Calculated properties

penroseite (nickel diselenide) by HSE06+D3 (remark: D3 may have made this false; in its own antiferromagnetic order) → net magnetic moment 0.00 μB per atom
GdNO₅H₂ [No. 4] by DFT (r2SCAN) → formation energy -1.58 eV per atom
CuAs₂O₄ (copper(II) metaarsenite) [No. 135] by r²SCAN+U (remark: without LO-TO splitting) → highest zone-center phonon frequency 798 cm⁻¹ [experimental value: highest zone-centre phonon = 810 cm⁻¹ (micro-Raman)]
alpha-germanium(II) sulfide, at the r2SCAN+rVV10 geometry by diffusion Monte Carlo → cohesive energy 3.63 eV per atom [experimental value: cohesive energy = 715 kJ/mol, or 3.71 eV per atom (heats of formation)]
La₂S₃ (lanthanum(III) sulfide) [No. 62] by DFT-PBEsol → volume 24.1 Å³ per atom [experimental value: volume = 25.78 Å³/atom (diffraction)]
SnCs₂P₂Se₆ [No. 14] by vdW-DF2 → theoretical band gap 1.34 eV [experimental value: band gap = 2.06 eV (monoclinic)]
ZnYCsSe₃ [No. 63] by DFT (r2SCAN) → lattice constant a 4.159 Å, lattice constant b 16.092 Å, lattice constant c 10.981 Å [experimental value: a = 4.141, b = 15.815, c = 10.928 Å (153 K, diffraction, on the paper's own axes)]
UAl₃ (uranium trialuminide) [No. 221] by vdW-DF-cx → formation energy -0.09 eV per atom [experimental value: formation enthalpy = -105.5 kJ/mol (cubic, 298 K)]